orthorhombic Zn3STe2 [C222], -1.2% biaxial strain in the (001) plane by MACE-MPA-0 (machine-learned potential) -> strain energy E_s 1.410 meV/atom, direction-averaged in-plane stress σ_ip (positive for tension) -0.716 GPa
tetragonal AgNd2LiP4 [P-4m2] by PET-OMat-S (machine-learned potential) (remark: without LO-TO splitting) -> highest optical phonon frequency at Γ 398 cm^-1
HfTiSi4 [Amm2], +3% biaxial strain in the (001) plane, other dimensions held by DFT-PBE -> mean nearest-neighbour distance 2.601 Å, distance from silicon to the closest atom in its first coordination shell 2.451 Å, longest Si–neighbour distance in the first coordination sphere 2.851 Å
tetragonal TlScTe2 [I4/mcm] by DFT-PBE -> atomic volume 34.9 Å3/atom
hexagonal SnNbS2Se2 [P-6m2], at 6 GPa by PBE+D3(BJ) -> atomic volume 19.4 Å3/atom
monoclinic GaInAu4 [C2], on the lattice of Au4InSn by DFT-PBEsol -> theoretical E_gap 0.00 eV
trigonal Al2GaSrSi [P-3m1], -2% uniaxial strain along [1-100] by DFT-r2SCAN -> a 4.116 Å, length of lattice vector c 15.49 Å, crystallographic density D_x 3.445 g/cc, mean nearest-neighbour distance 2.675 Å, distance from aluminum to the closest atom in its first coordination shell 2.525 Å, longest Al–neighbour distance in the first coordination sphere 2.947 Å
MoS2, 2D sheet by PBE+SOC -> reciprocal of the direction-averaged inverse hole effective mass 0.538 m_0
tetragonal ZrHfSr2O6 [I4/m], +0.8% biaxial strain in the (001) plane by DFT-r2SCAN -> atomic volume 14.0 Å3/atom
rhombohedral ScInO3 [R3m] by RPBE (remark: doubtful) -> electronic density of states near the Fermi level (within about 0.2 eV) 0.070 states/eV per atom
sphalerite (ZnS), +1% biaxial strain in the (001) plane, other dimensions held by GW (G0W0@PBEsol) -> theoretical E_gap 3.21 eV [measured: unstrained ZnS (sphalerite, F-43m): band gap = 3.7 eV (0 K)]
TiNb2N3 [P-3m1] by DFT-PBE -> enthalpy of formation -1.24 eV/atom
NbSe2, 2D sheet by DFT (LDA) (remark: without LO-TO splitting) -> highest optical phonon frequency at Γ 298 cm^-1
rhombohedral Sn3SiO8 [R-3] by DFT-PBE -> atomic volume 10.4 Å3/atom
monoclinic SnCdGe2O7 [C2], -0.8% biaxial strain in the (001) plane by DFT-r2SCAN -> atomic volume 12.9 Å3/atom
orthorhombic MoO3 [Pna21] by DFT (LDA) -> longest Mo–neighbour distance in the first coordination sphere 2.139 Å
trigonal GeSnC [P3m1] by DFT-r2SCAN -> enthalpy of formation 1.51 eV/atom
monoclinic InKH2O2 [Pm] by DFT-PBEsol -> a 2.904 Å, lattice parameter b 5.004 Å, length of lattice vector c 5.180 Å, crystallographic density D_x 4.148 g/cc, mean nearest-neighbour distance 1.466 Å, β (conventional cell) 91.63 degrees
orthorhombic Ti3Sr2BaO9 [Cmmm] by DFT-PBE (remark: doubtful: it includes the strain energy of another functional's geometry) -> enthalpy of formation -3.09 eV/atom
cubic InLaSr2 [Fm-3m] by revPBE -> electronic density of states near the Fermi level (within about 0.2 eV) 1.566 states/eV per atom, mean magnitude of the group velocity on the Fermi surface 2.346 10⁵ m/s
rhombohedral Ga3AlO6 [R3], +2% biaxial strain in the (0001) plane, other dimensions held by HSE06@PBE -> theoretical E_gap 4.20 eV [measured: Al0.5Ga1.5O3 (alloy, monoclinic beta, C2/m): band gap = 5.15 eV (film, XPS energy loss onset)]
trigonal ZnGeN2 [P3m1], +0.8% biaxial strain in the (10-10) plane by PET-OMAD-S+D3(BJ) (machine-learned potential) -> strain energy E_s 1.434 meV/atom, direction-averaged in-plane stress σ_ip (positive for tension) 2.474 GPa
monoclinic Nb7Zr [P2/m], -2.25% biaxial strain in the (100) plane by DFT-PBEsol (remark: doubtful) -> strain energy E_s 7.742 meV/atom
monoclinic Y2LiNaS4 [Cm] by DFT-r2SCAN -> reciprocal of the direction-averaged inverse hole effective mass 0.603 m_0